## LaCoZn (P-6m2), on the lattice of LaIrZn
TM results
calculated band gap: 0.00 eV

## hexagonal MnPtGa (P6₃/mmc)
r²SCAN+rVV10 results
volume: 14.9 Å³ per atom
experimental value: volume 15.08 Å³/atom (diffraction)

## NbRhSb (F-43m)
r²SCAN results
lattice constant a: 6.191 Å
density: 8.891 g/cm³
mean distance to the nearest neighbour: 2.681 Å
mean distance from Sb to its 4 nearest neighbours: 2.681 Å

## karrooite (MgTi2O5) (Cmcm)
rigid-ion Morse (force field) results
volume: 11.7 Å³ per atom
experimental value: volume 11.37 Å³/atom (diffraction)

## V₂IrC (R3m), [112̄0] axis strained uniaxially by +1%
r²SCAN results
remark: without LO-TO splitting
top optical phonon: 735 cm⁻¹

## Co₃CuN (Pm3̄m)
PET-OMat-S (machine-learned potential) results
bulk modulus: 183 GPa

## Na₂InGaSe₄ (I4̄), at 0.5 GPa
HSE06 results
change in volume: -1.828 %

## CaSnTe₂ (P4/mmm)
PBEsol results
volume: 31.3 Å³ per atom

## wolframite-type MgMoO₄ (P2/c), (001) biaxial strain, ε = -2.4%
r²SCAN results
static permittivity: 15.0
experimental value: unstrained MgMoO4 (C2/m): static permittivity 7.07 (ceramic, microwave frequency)

## D022 VPd3 (I4/mmm), -1% biaxial strain in the (001) plane
MACE-MPA-0 (machine-learned potential) results
lowest optical phonon at the zone centre (negative if imaginary): 119.4 cm⁻¹

## ZrAl₂Si (Cmcm)
AM05 results
energy of formation: -0.48 eV per atom

## FeGa₂Si (P6₃/mmc), (0001) biaxial strain, ε = -3.6%
HISS results
volume: 12.3 Å³ per atom

## Ti₂ZnPb (P4/mmm), in the unit cell of Ti₂ZnGa
r²SCAN results
remark: without LO-TO splitting
top optical phonon: 350 cm⁻¹

## Pb₄Cd₂SnTe₇ (R3m)
r²SCAN results
remark: doubtful: the gap is so narrow that the bands may be inverted
mean electron mass: 0.14 electron masses

## KAgZrF₆ (P312), at 20 GPa
r²SCAN+rVV10 results
calculated band gap: 2.03 eV

## Zn6S5Te (Cm), +2% uniaxial strain along [010], other dimensions held
HSE06 results
mean distance to the nearest neighbour: 2.378 Å
shortest distance from Zn to its first shell of neighbours: 2.327 Å
longest distance from Zn to its first shell of neighbours: 2.606 Å